Crystal & Symmetry & Method & Result & measured \\
\hline
rhombohedral Co3Lu & R-3m & r²SCAN & energy of formation -0.2 eV/atom & - \\
hexagonal strontium oxide & P63/mmc & r²SCAN & density 5.04 g/cm³; energy above competing phases 48 meV/atom; cohesive energy 5.25 eV/atom & SrO (Fm-3m): cohesive energy 5.18 eV per atom (with the zero-point motion left in, extrapolated to 0 K, from enthalpies of formation and atomisation); SrO (rock-salt, Fm-3m): density 5.1 g/cm³ \\